With DFT-HSE06, we obtain for TiTa₅W₆ in C2/m a N(E) within ~0.4 eV of E_F of 0.740 states/eV per atom. With DFT-r2SCAN, we obtain for silicon-site arsenic in zinc silicate phase II (on 1 of 6 sublattice sites) an a of 7.059 Å, a c of 6.494 Å, an average distance from the dopant site to its 4 nearest neighbors of 1.748 Å and a ΔV/V (per-atom volumes) of 2.151 %. With DFT-HSE06, we obtain for a neutral aluminum monovacancy in Al₂S₃ (aluminum sulfide) in I4₁md (calculated in a cell of 40 atoms) a calculated widest band gap in the vicinity of the Fermi level of 1.831 eV, a calculated energy gap between occupied and unoccupied states of 1.831 eV, a total spin moment per cell of 1 Bohr magnetons and a largest atomic spin magnetic moment of 0.338 Bohr magnetons. In the lab, undoped Al2S3 (wurtzite) shows a band gap of 4.1 eV (298 K). With DFT-PBEsol, we obtain for HfCoNiIn in F4̄3m a N(E) within ~0.4 eV of E_F of 0.774 states/eV per atom, a spin polarization ratio near the Fermi energy of -10.26 % and a largest atomic spin magnetic moment of 0.529 Bohr magnetons. Calculations on Pt₂Pd₁₂CdAg in I4/mmm with DFT-r2SCAN yield a N(E) within ~0.4 eV of E_F of 1.343 states/eV per atom. Calculations on TaV₂N(0 1 0) surface in C2/m (8.7 Å slab) with DFT-r2SCAN yield an average nearest-neighbor distance of 2.009 Å, a distance between the top and bottom atomic planes of the slab of 6.751 Å and a shortest nearest-neighbor distance of 1.943 Å. With DFT-r2SCAN, we obtain for Ta₂W(1 1 0) surface in Cmcm (9.4 Å slab) a calculated band gap E_g of 0.00 eV. Calculations on Ba₂Ag₅BiS₆ in C2/m with DFT-HSE06 yield a calculated widest band gap in the vicinity of the Fermi level of 2.096 eV and a calculated energy gap between occupied and unoccupied states of 2.096 eV. Calculations on Bi substituting for Se (site 1 of 2) in SnGe4Se2Te3 in R3m (1 in 8) with DFT-PBEsol yield a substitution energy E_sub of 1.08 eV. Calculations on MoNiAu₂(1 1 0) surface in P4mm (5.8 Å slab) with DFT-HSE06 yield a calculated band gap E_g of 0.00 eV. Calculations on Ba₉Ga₄ in I4/m with optB88-vdW yield a N(E) within ~0.4 eV of E_F of 1.116 states/eV per atom. With PET-OMat-S (machine-learned potential), we obtain for neutral interstitial argon in LaPt₂Zn₄ in P4₂/mnm (supercell size: 28 atoms, reference: pure elements) an E_f of 4.58 eV. With r2SCAN+rVV10, we obtain for the (11-20) surface of CoRhF6 in R-3 (9.9 Å film) a magnetization M of 0.50 Bohr magnetons per atom. Calculations on Nb₃Mo₂CrC₆ in C2/m with PBEsol+DMFT yield a calculated band gap E_g of 0.00 eV. Calculations on Ni₆Ge₂Si(101̄0) surface in P6̄2m (5.6 Å slab) with DFT (LDA) (remark: doubtful: it includes the strain energy of another functional's geometry) yield a surface formation energy of 2.21 J/m². Calculations on a neutral cobalt monovacancy in SmCoIn₅ in P4/mmm (supercell size: 28 atoms, reference: pure elements) with SevenNet-l3i5 (machine-learned potential) (remark: not the ground state) yield an E_f of 0.49 eV. Calculations on Y₅Au₄Al(1 1 0) surface in P4/mmm (5.0 Å slab) with r2SCAN+SOC yield a WF of 3.35 eV. Calculations on Mg₂In₃MnS₈ in R3̄m with DFT-r2SCAN yield a N(E) within ~0.4 eV of E_F of 0.145 states/eV per atom, a spin polarization ratio near the Fermi energy of 99.70 % and a largest atomic spin magnetic moment of 4.004 Bohr magnetons. Calculations on Cu₂Sb₂Se₅ in C2/m with vdW-DF2 yield a compression modulus of 24 GPa. Calculations on BaGa(1 0 0) surface in I4/mmm (3.7 Å slab) with r2SCAN+D4+SOC (remark: doubtful: it includes the strain energy of another functional's geometry) yield a surface formation energy of 0.73 J/m². Calculations on aluminum-site thallium in YAg₈Al₄ in C2/m (on 1 of 8 sublattice sites) with DFT-PBEsol yield a substitution energy E_sub of 1.32 eV. Calculations on niobium-site iron in cation-ordered rock-salt lithium orthoniobate (on 1 of 4 sublattice sites) with DFT-PBEsol yield a substitution energy E_sub of 6.05 eV. With MACE-MPA-0 (machine-learned potential), we obtain for indium-site germanium (site 1 of 3) in In₂S₃ (indium sulfide) in I4₁/amd (on 1 of 16 sublattice sites) a substitution energy E_sub of 1.18 eV. With DFT-HSE06, we obtain for double perovskite Ba₂ScTaO₆ a calculated band gap E_g of 4.67 eV. As measured, it has a band gap of 4.66 eV (powder, diffuse reflectance).